How well do first-principles methods describe alpha-MnMoO4 (C2/m)?

Density. Calculations give 4.19 g/cm³ with r2SCANh, 4.19 g/cm³ with r2SCAN+U+rVV10, 4.14 g/cm³ with r2SCAN+U, 4.26 g/cm³ with r2SCAN+rVV10, 4.21 g/cm³ with r²SCAN and 4.12 g/cm³ with HSE06. Experiment gives 4.05 g/cm³ (monoclinic, 298 K).

Highest zone-center phonon (calculated without LO-TO splitting). Calculations give 951 cm⁻¹ with r2SCAN+U and 953 cm⁻¹ with r2SCAN+U+rVV10. Measurements give 944 cm⁻¹ (powder, Raman spectroscopy).

Curie-Weiss temperature. Calculations give -6.9 K with r2SCAN+U. In the lab it is -31 K (single crystal, Curie-Weiss fit above 30 K).

Néel temperature. Calculations give 14 K with r2SCAN+U. Measurements give 13 K (single crystal) and 10.7 K.

Volume. Calculations give 14.44 Å³/atom with PBE0, 14.2 Å³/atom with revTPSS, 14.05 Å³/atom with rev-vdW-DF2, 14.19 Å³/atom with r2SCAN+U+rVV10, 13.93 Å³/atom with AM05, 13.63 Å³/atom with PBEsol, 15.05 Å³/atom with revPBE, 14.92 Å³/atom with BLYP, 14.27 Å³/atom with rVV10, 13.98 Å³/atom with PET-OMATPES (a learned potential that was trained on r2SCAN), at its own relaxed structure and not DFT's, 14.45 Å³/atom with PBE, 14.19 Å³/atom with r2SCAN0, 14.45 Å³/atom with HSE06 and 14.14 Å³/atom with r²SCAN. Measurements give 14.23 Å³/atom (diffraction).

Static dielectric constant. Calculations give 8.46 with r2SCAN+U, with HSE06's ε∞, 8.4 with r2SCAN+U+rVV10, with HSE06's ε∞ and 8.46 with r2SCAN+U and HSE06. In the lab it is 8.5 (ceramic, microwave frequency) and 9.32 (polycrystal, 97% dense, microwave dielectric measurement).